Compound & Space group & Case & Functional & Remark & Result & measured \\
\hline
Mg4Zn4S5Te3 & P3m1 & As substituting for Te (site 3 of 3), 1 in 9 & MACE-MPA-0+D3(BJ) (machine-learned potential) & - & substitutional energy 1.0 eV & - \\
BeSiSb2 & I-42d & (110) surface, 8.2 Å film & HSE & - & VBM depth below vacuum 5.1 eV & - \\
Cu$_{2}$CdSnSeTe$_{3}$ & Cm & Pb-for-Cu substitution, 1 in every 8 substituted & GGA-PBEsol & - & average DOS within approximately ±0.4 eV of the Fermi level 0.226 states/eV per atom & - \\
Ti$_{2}$WAl & P4/mmm & (110) slab, 4.6 Å slab & PBEsol+DMFT & - & maximum PM-phase persistent d-shell moment 0.131 μB; highest instantaneous on-site magnetic moment of the d electrons 1.620 μB; effective mass enhancement 1.098 & - \\
B2 VRu & Pm-3m & (110) surface, 4.2 Å film & r²SCAN & - & workfunction 4.7 eV & - \\
CoAlF₆ & No. 148 & (101̄0) slab, 7.2 Å film & LDA & - & magnetic moment 0.5 Bohr magnetons per atom & - \\
zinc diphosphide (ZnP$_{2}$) & Pna2$_{1}$ & (100) slab, 13.8 Å slab & r²SCAN & - & surface energy σ 0.6 J/m^2 & - \\
CsKSeF$_{6}$ & P312 & neutral interstitial K, cell size N$_{atoms}$ = 27 & PBEsol+D3 & - & total spin magnetic moment of the cell 1 μB; maximum site-projected spin moment 0.180 μB & - \\
Ta$_{6}$FeAlGa & P$\bar{6}$ & - & SevenNet-l3i5 (machine-learned potential) & - & θ$_{D}$ from elastic constants 238.1 K & - \\
ordered Cd$_{0.25}$Zn$_{0.75}$O & Pm & - & GW (G0W0 from r2SCAN) & - & computed max. energy gap near E$_{F}$ 1.524 eV; computed occupied-unoccupied gap 1.524 eV & Cd0.25Zn0.75O (alloy, P63mc): band gap = 2.46 eV (film, near-band-edge luminescence) \\
La$_{2}$FePdO$_{6}$ & R$\bar{3}$ & (11$\bar{2}$0) slab, 8.5 Å slab & r²SCAN & not the ground state & surface energy σ 0.8 J/m^2 & - \\
Ti$_{4}$InN$_{3}$ & P6$_{3}$/mmc & O-for-N substitution (site 1 of 2), x_O = 4.17% & LDA & - & computed occupied-unoccupied gap 0.000 eV & - \\
hexagonal titanium diboride & - & - & HSE & - & average DOS within approximately ±0.4 eV of the Fermi level 0.110 states/eV per atom & - \\
Nb3B2 & P4/mbm & Zn substituting for Nb (12-fold site), 1 in 18 & BEEF-vdW & - & average DOS within approximately ±0.4 eV of the Fermi level 0.345 states/eV per atom & - \\
ZrTiSn & - & (001) thin film, film thickness ~8 Å, plane indexed on the ordered lattice, Ga replacing the outermost Sn atoms & HSE & - & computed energy gap 0.0 eV & - \\
Li$_{2}$MgCdBi$_{2}$ & P$\bar{4}$m2 & neutral interstitial Li, 24-atom host supercell, chemical potentials taken from the elemental phases & HSE & doubtful: it includes the strain energy of another functional's geometry & formation energy 0.2 eV & - \\